At the mBJ level, NiTa2O6 (space group P-42_1m, tetragonal) shows a magnetic moment of 0.2 Bohr magnetons per atom. According to PET-OMAD-S (machine-learned potential), Mg4ZnSeTe4 (space group I-4m2, tetragonal) (remark: without LO-TO splitting) has a highest phonon wavenumber at q = 0 (without LO–TO splitting) of 292 cm^-1. According to HSE06, orthorhombic perovskite SrMoO3 (space group Imma, orthorhombic) (+4.5% shear deformation between [100] and [001]) (remark: doubtful) has a mean density of states in a window of roughly ±0.2 eV centred on EF of 0.333 states/eV per atom. At the HISS level, CaTiF5 (space group C2/c, monoclinic) shows a magnetic moment of 0.1 Bohr magnetons per atom. Experimentally, TiFeO3 (R-3) has a volume of 10.53 Å³/atom (diffraction). According to SOGGA, TiFeO3 (space group R-3c, rhombohedral) (remark: not the ground state) has an average volume per atom of 10 A^3/atom. According to PBEsol, PdPt2AgO6 (space group Cmmm, orthorhombic) (biaxial ε∥ = +2.4%, (001) plane) has a mean density of states in a window of roughly ±0.2 eV centred on EF of 0.386 states/eV per atom, a strain energy of 13.25 meV atom⁻¹ and an average of the two in-plane principal stresses (tension taken as positive) of 7.751 GPa. At the B1WC level, In2GaAlO4 (space group I-4) shows a calculated lowest direct bandgap of 2.698 eV. At the HSE06 level, NbNi3 (space group Pmmn, orthorhombic) shows a mean density of states in a window of roughly ±0.2 eV centred on EF of 0.397 states/eV per atom. At the PBEsol level, InCuTiCl6 (space group P312, trigonal) (remark: doubtful: the cell is unstable against strain in DFT) shows a C11 of 37.63 GPa, a C12 of 28.50 GPa, a C13 of 14.91 GPa, a C33 of 16.72 GPa and a C44 of 4.47 GPa. According to LDA (VWN), Ru3Ge (space group Fm-3m, cubic) has a magnetic moment of 0.3 Bohr magnetons per atom. According to r2SCAN, EuAg2Ga2 (space group I4/mmm) has a mean density of states in a window of roughly ±0.2 eV centred on EF of 1.150 states/eV per atom, a DOS spin polarization near EF of 51.00 % and a largest local magnetic moment (spin contribution) of 6.484 μB. According to PBEsol, mu-Nb6Co7 (-1% uniaxial deformation along [0001]) has a unit-cell edge length a of 4.822 Å, a cell parameter along the c axis of 25.42 Å, a theoretical density of 9.439 g cm⁻³, an average nearest-neighbour interatomic distance of 2.486 Å, a min. Nb–1NN distance of 2.582 Å and a maximum first-shell bond length around niobium of 3.081 Å.